Simulation summary

As measured, MgNa2O4Si (Pc) has a volume of 12.65 Å³/atom (diffraction). With r²SCAN, we obtain for MgNa₂O₄Si in Pc, No. 7 a volume per atom of 12.6 Å3/atom.

Experiment gives MgMn2O4 (I41/amd) a volume of 10.88 Å³/atom (diffraction). With r2SCAN+U, we obtain for MgMn2O4 in I41/a a volume per atom of 10.8 Å3/atom.

Calculations on CaCoSiZr in P4/nmm, No. 129 with GGA-PBE yield a volume per atom of 21.5 Å3/atom.

In the lab, TaCo3 (Pm-3m) shows a volume of 12.36 Å³/atom (diffraction). With r²SCAN, we obtain for L12 TaCo3 in Pm-3m (no spin) a volume per atom of 11.7 Å3/atom.

In the lab, Nb5O9Sr2 (P4/mmm) shows a volume of 12.91 Å³/atom (293 K, diffraction). Calculations on Nb₅O₉Sr₂ in P4/mmm, No. 123 with r²SCAN yield a volume per atom of 13.0 Å3/atom.

With r²SCAN, we obtain for thiospinel Co₂FeS₄ a volume per atom of 15.4 Å3/atom.

Calculations on PdSTe in P2₁2₁2₁, No. 19 with r2SCAN+rVV10 yield a volume per atom of 22.9 Å3/atom.

With r²SCAN, we obtain for Mn3Fe8AlS16 in Pm a volume per atom of 17.8 Å3/atom.

With r2SCAN+U, we obtain for Mn5F12 in P312 a volume per atom of 12.7 Å3/atom.

With r2SCAN+rVV10, we obtain for HgMg₂Po₄Zn in Pmn2₁, No. 31 a volume per atom of 35.4 Å3/atom.

With r2SCAN+rVV10, we obtain for BrC₂Th₂ in C2/m, No. 12 (no spin) a volume per atom of 20.6 Å3/atom.

With r²SCAN, we obtain for D03 YMg3 in Fm-3m a volume per atom of 24.3 Å3/atom.